We ran DFT-PBEsol on lonsdaleite-type Sn and found that its wavenumber of the lowest-lying optical phonon at the Brillouin zone centre (negative if imaginary) is 26.19 cm^-1. When monoclinic ordered GeS₀.₁₂₅Se₀.₈₇₅ (space group Cm, No. 8) (biaxial ε∥ = +0.8%, (001) plane) is calculated with rev-vdW-DF2, the lattice parameter a is 8.858 Å, the b is 7.779 Å, the c is 10.88 Å, the mass density is 5.165 g/cm3, the avg. NN distance rNN is 2.555 Å and the d_min(S–first shell) is 2.448 Å. We ran MACE-MPA-0 (machine-learned potential) on monoclinic Na₂ZnSiO₄ (space group Pc, No. 7) (biaxial ε∥ = +2.4%, (001) plane) and found that its average volume per atom is 13 Å³ per atom. As measured, unstrained Na2ZnSiO4 (Pc) has a volume of 12.51 Å³/atom (diffraction). We ran PET-MAD-S 1.6 (machine-learned potential) on rhombohedral Hf₂CN (space group R-3m, No. 166) (biaxial ε∥ = +1%, (11-20) plane) and found that its strain energy Es is 3.676 meV atom⁻¹ and its half-trace of the in-plane stress tensor (compression negative) is 4.709 GPa.